- Pt₄SnS₃Se₇ [P3m1, #156]: HSE06+D3 length of lattice vector a 3.674 Å, cell length c 27.03 Å, mass density 8.133 g cm⁻³, avg. NN distance rNN 2.492 Å, minimum first-shell coordination distance d_min of Sn 2.658 Å, maximum distance from Sn to its first-shell neighbors 2.668 Å
- Ir₃UB₂ [P6/mmm, #191], +1.5% uniaxial strain along [0001]: DFT-PBEsol length of lattice vector a 5.363 Å, cell length c 3.190 Å, mass density 17.48 g cm⁻³, avg. NN distance rNN 2.368 Å, minimum first-shell coordination distance d_min of U 3.096 Å, maximum distance from U to its first-shell neighbors 3.190 Å [experimental value: unstrained Ir3UB2 (CeCo3B2 type, P6/mmm): a = 5.369, c = 3.181 Å]
- CsCl-type CoSi [Pm-3m], spins ferromagnetic: DFT-PBEsol length of lattice vector a 2.762 Å, mass density 6.855 g cm⁻³, avg. NN distance rNN 2.392 Å [experimental value: CoSi (P213): density = 6.56 g/cm³ (300 K)]
- Ni2SSe2 [R-3m], at 1.5 GPa: r2SCAN+rVV10 length of lattice vector a 3.432 Å, cell length c 23.05 Å, mass density 6.516 g cm⁻³, avg. NN distance rNN 2.348 Å, minimum first-shell coordination distance d_min of S 2.434 Å, maximum distance from S to its first-shell neighbors 2.434 Å
- PtBaSi₃ [I4mm, #107], -3% biaxial strain in the (001) plane: DFT-r2SCAN length of lattice vector a 4.289 Å, cell length c 10.32 Å, mass density 7.290 g cm⁻³, avg. NN distance rNN 2.613 Å, minimum first-shell coordination distance d_min of Pt 2.425 Å, maximum distance from Pt to its first-shell neighbors 2.620 Å [experimental value: unstrained PtBaSi3 (I4mm): a = 4.408, c = 10.017 Å (single crystal, single-crystal X-ray diffraction)]
- In₅Ag₈Ni [Amm2, #38]: DFT-r2SCAN length of lattice vector a 4.603 Å, length of lattice vector b 3.110 Å, cell length c 36.34 Å, mass density 9.547 g cm⁻³, avg. NN distance rNN 2.856 Å
- ErRbS₂ [R3̄m, #166], at 4 GPa: DFT-PBEsol length of lattice vector a 3.901 Å, cell length c 22.04 Å, mass density 5.432 g cm⁻³, avg. NN distance rNN 2.798 Å, minimum first-shell coordination distance d_min of Er 2.673 Å, maximum distance from Er to its first-shell neighbors 2.673 Å [experimental value: ErRbS2 (R-3m) at ambient pressure: a = 4.026, c = 22.802 Å]
- C₄₆H₂₆Br₆N₈O₁₂ [P1̄, #2], at 1 GPa: rVV10 length of lattice vector a 9.887 Å, length of lattice vector b 9.716 Å, cell length c 11.92 Å, mass density 2.161 g cm⁻³, avg. NN distance rNN 1.223 Å, minimum first-shell coordination distance d_min of N 1.067 Å
- Nb₂La₂SiO₉ [C2/m, #12]: DFT-PBEsol length of lattice vector a 16.99 Å, length of lattice vector b 5.726 Å, cell length c 7.916 Å, mass density 5.900 g cm⁻³, avg. NN distance rNN 1.893 Å, lattice parameter β (conventional cell) 111.6 deg
- PbGe₃Te₄ [R3m, #160]: DFT-HSE06 length of lattice vector a 8.579 Å, cell length c 11.43 Å, mass density 6.395 g cm⁻³, avg. NN distance rNN 2.849 Å
- C₂H₆Zn [P2₁/c, #14], at 1 GPa: HSE06+D3 length of lattice vector a 3.825 Å, length of lattice vector b 6.718 Å, cell length c 7.250 Å, mass density 1.949 g cm⁻³, avg. NN distance rNN 1.186 Å, minimum first-shell coordination distance d_min of C 1.091 Å [experimental value: C2H6Zn (P21/c): a = 7.457 Å (single crystal, 150 K, single-crystal X-ray diffraction, on the paper's own axes)]
- Hf2CoN2 [I4/mmm]: DFT-PBEsol length of lattice vector a 3.125 Å, cell length c 11.60 Å, mass density 13.02 g cm⁻³, avg. NN distance rNN 2.029 Å
- HfCdF₆ [R3̄, #148]: DFT-PBEsol length of lattice vector a 5.927 Å, cell length c 14.60 Å, mass density 4.542 g cm⁻³, avg. NN distance rNN 2.030 Å
- L12 Fe₃Ge, spins parallel: DFT-PBEsol length of lattice vector a 3.584 Å, mass density 8.662 g cm⁻³, avg. NN distance rNN 2.534 Å [experimental value: Fe3Ge (cubic L1_2 (ε1), Pm-3m): a = 3.66 Å]
- C₁₀H₁₂N₂O₄ [P1̄, #2]: r2SCAN+D3(BJ) length of lattice vector a 4.879 Å, length of lattice vector b 6.259 Å, cell length c 8.029 Å, mass density 1.555 g cm⁻³, avg. NN distance rNN 1.132 Å [experimental value: a = 4.954, b = 6.419, c = 8.418 Å (single crystal, 294 K, single-crystal X-ray diffraction, on the paper's own axes)]
- ZnHg₃Mg₂S₆ [P3m1, #156], at 0.5 GPa: DFT-HSE06 length of lattice vector a 4.063 Å, cell length c 19.88 Å, mass density 5.304 g cm⁻³, avg. NN distance rNN 2.461 Å, minimum first-shell coordination distance d_min of Hg 2.533 Å, maximum distance from Hg to its first-shell neighbors 2.547 Å
- ZnCd₂S₂Se [Cmc2₁, #36]: DFT-r2SCAN length of lattice vector a 12.24 Å, length of lattice vector b 7.128 Å, cell length c 6.716 Å, mass density 4.912 g cm⁻³, avg. NN distance rNN 2.425 Å
- higher manganese silicide Mn₄Si₇, +1.6% uniaxial strain along [001]: DFT-r2SCAN length of lattice vector a 5.440 Å, cell length c 17.42 Å, mass density 5.364 g cm⁻³, avg. NN distance rNN 2.295 Å, minimum first-shell coordination distance d_min of Si 2.266 Å, maximum distance from Si to its first-shell neighbors 2.872 Å [experimental value: unstrained Mn4Si7 (P-4c2): a = 5.526, c = 17.516 Å (diffraction); unstrained Mn4Si7 (tetragonal Mn4Si7 type, P-4c2): density = 5.186 g/cm³]
- In6AlSb7 [R3m], -1% uniaxial strain along [0001]: DFT-r2SCAN length of lattice vector a 4.611 Å, cell length c 78.01 Å, mass density 5.440 g cm⁻³, avg. NN distance rNN 2.795 Å, minimum first-shell coordination distance d_min of In 2.819 Å, maximum distance from In to its first-shell neighbors 2.835 Å
- AlHf₄C₃ [P6₃/mmc, #194], +1% biaxial strain in the (11-20) plane: DFT-r2SCAN length of lattice vector a 3.303 Å, cell length c 25.14 Å, mass density 10.94 g cm⁻³, avg. NN distance rNN 2.354 Å, minimum first-shell coordination distance d_min of C 2.225 Å, maximum distance from C to its first-shell neighbors 2.401 Å
- ordered In₀.₇₅Ga₀.₂₅P₀.₇₅Sb₀.₂₅ [Cm, #8]: DFT-r2SCAN length of lattice vector a 13.93 Å, length of lattice vector b 4.201 Å, cell length c 7.321 Å, mass density 4.947 g cm⁻³, avg. NN distance rNN 2.513 Å, lattice parameter β (conventional cell) 99.80 deg
- NaOH [R3m]: DFT-PBEsol length of lattice vector a 3.747 Å, cell length c 7.387 Å, mass density 2.218 g cm⁻³ [experimental value: NaOH (Cmcm): density = 2.03 g/cm³]
- SnAg₂SrS₄ [I222, #23], -1.6% uniaxial strain along [010]: DFT-HSE06 length of lattice vector a 6.917 Å, length of lattice vector b 7.101 Å, cell length c 7.869 Å, mass density 4.728 g cm⁻³, avg. NN distance rNN 2.518 Å, minimum first-shell coordination distance d_min of Sr 3.211 Å
- C₄H₅ClN₂O₄ [P2₁/c, #14], at 1.5 GPa: HSE06+D3 length of lattice vector a 5.080 Å, length of lattice vector b 8.424 Å, cell length c 14.84 Å, mass density 1.973 g cm⁻³, avg. NN distance rNN 1.196 Å, minimum first-shell coordination distance d_min of Cl 1.426 Å [experimental value: C4H5ClN2O4 (P21/c): a = 5.276, b = 8.627 Å (294 K, diffraction, on the paper's own axes)]